1. NaSbSe2 in R-3m, -1.5% biaxial strain in the (11-20) plane: hybrid DFT (HSE06) (remark: without LO-TO splitting) maximum zone-center phonon frequency (no LO-TO splitting) 198 cm-1
2. L21 CrCo2Al, under biaxial strain of -1% in the (001) plane: PET-OMat-S (machine-learned potential) (remark: without LO-TO splitting) maximum zone-center phonon frequency (no LO-TO splitting) 353 cm-1
3. Ti2Fe3P2 in R3m, No. 160: PET-OMat-S (machine-learned potential) (remark: without LO-TO splitting) maximum zone-center phonon frequency (no LO-TO splitting) 360 cm-1
4. TiVGe in I4/mmm, No. 139: DFT (r2SCAN) (remark: without LO-TO splitting) maximum zone-center phonon frequency (no LO-TO splitting) 322 cm-1
5. stannite Cu2HgSnTe4, under biaxial strain of +0.75% in the (001) plane: PET-MAD-S 1.6 (machine-learned potential) (remark: without LO-TO splitting) maximum zone-center phonon frequency (no LO-TO splitting) 181 cm-1
6. Zr2MoAg in P4/mmm, No. 123: DFT (PBEsol) (remark: without LO-TO splitting) maximum zone-center phonon frequency (no LO-TO splitting) 218 cm-1
7. CaInVF6 in P312, No. 149, under uniaxial strain of -2.25% in the [0001] direction: HSEsol (remark: without LO-TO splitting) maximum zone-center phonon frequency (no LO-TO splitting) 518 cm-1
8. PbCdSnS3 in P3m1, +1.5% biaxial strain in the (0001) plane, other dimensions held: hybrid DFT (HSE06) (remark: without LO-TO splitting) maximum zone-center phonon frequency (no LO-TO splitting) 241 cm-1
9. Mn7Pd in Im-3m, No. 229: HSEsol (remark: without LO-TO splitting) maximum zone-center phonon frequency (no LO-TO splitting) 250 cm-1
10. BaCuGe3 in I4mm, No. 107: rev-vdW-DF2 (remark: without LO-TO splitting) maximum zone-center phonon frequency (no LO-TO splitting) 188 cm-1
11. B20 CoSi in P213, +3% uniaxial strain along [111], other dimensions held: MACE-MPA-0 (machine-learned potential) (remark: without LO-TO splitting) maximum zone-center phonon frequency (no LO-TO splitting) 394 cm-1 [measured: unstrained CoSi (P213): highest zone-centre phonon 420 cm⁻¹ (single crystal, infrared reflectivity)]
12. YTeBr in Pmmn, No. 59, (001) biaxial strain, ε∥ = +2%, ε⊥ = 0: r²SCAN+D3(BJ) (remark: without LO-TO splitting) maximum zone-center phonon frequency (no LO-TO splitting) 192 cm-1